Calculated properties

| Formula | Space group | System | Functional | Remark | Result | measured |
|---|---|---|---|---|---|---|
| YBr3 | C2/m | - | r2SCAN+rVV10 | - | atomic volume 34.4 A^3/atom | - |
| rutile WO₂ | - | -1% biaxial strain in the (100) plane | r²SCAN | - | atomic volume 10.9 A^3/atom | unstrained WO2 (P21/c): volume 11.09 Å³/atom (diffraction) |
| zinc-blende Si₀.₅Ge₀.₅ | - | - | PBEsol on HSE06 bands with spin–orbit coupling | - | direction-averaged μ_e at 300 K 942.5 cm² V⁻¹ s⁻¹; 300 K hole mobility μ_p, avg. over crystal directions 1422 cm² V⁻¹ s⁻¹ | - |
| rhombohedral Cd₄ZnS₂Se₃ | R3m | +2% biaxial strain in the (0001) plane | Stillinger-Weber (force field) | - | lowest zone-center optical phonon frequency (negative if imaginary) 43.53 cm⁻¹ | - |
| orthorhombic Al₂InAs₃ | Imm2 | at 2 GPa | PET-OMat-S+D3(BJ) (machine-learned potential) | - | atomic volume 23.8 A^3/atom | - |
| monoclinic NbTaLu₄K₂O₁₂ | Cm | - | HSE06 | - | formation energy -3.13 eV atom⁻¹ | - |
| LiMgLaPd2 | I-4m2 | +1.6% uniaxial strain along [100], other dimensions held | OFR2 | - | mean density of states in a window of roughly ±0.2 eV centred on E_F 0.484 states/eV per atom; E_strain 1.304 meV/atom; uniaxial stress (tension positive) 1.470 GPa | - |
| rhombohedral Sb₂Se₂Te | R3̄m | -2% uniaxial strain along [0001] | r2SCAN+D3(BJ) | - | E_strain 1.197 meV/atom; uniaxial stress (tension positive) -0.646 GPa | - |
| triclinic GaPOS₃ | P1 | +2.4% uniaxial strain along [001] | PBEsol | - | lowest zone-center optical phonon frequency (negative if imaginary) 85.17 cm⁻¹; mean electronic dielectric constant ε_∞ 4.925; orientationally averaged refractive index in the long-wavelength limit 2.219 | - |
| Cu2Ga2SeTe3 | C2 | -1.2% biaxial strain in the (001) plane | PBEsol | - | theoretical minimum vertical band gap 0.295 eV | - |
| cubic InFe₂Nb | Fm3̄m | - | MACE-MPA-0 (machine-learned potential) | - | G_Hill 79.82 GPa; Hill Young's modulus E_H 204.3 GPa; elastic constant C11 228.8 GPa; elastic constant C12 117.7 GPa; elastic constant C44 101.8 GPa; Poisson's ratio (Voigt–Reuss–Hill average) 0.280 | - |
| monoclinic TlK₂RbCl₄ | P2/m | - | vdW-DF-cx | doubtful | hole effective mass (harmonic mean over directions) 1.775 m_e | - |